Rb2O2H2SeCl4 (Cmc21): calculated and measured properties

Volume: calculated: r²SCAN 21.87 Å³/atom | experiment: 21.79 Å³/atom (296 K, diffraction)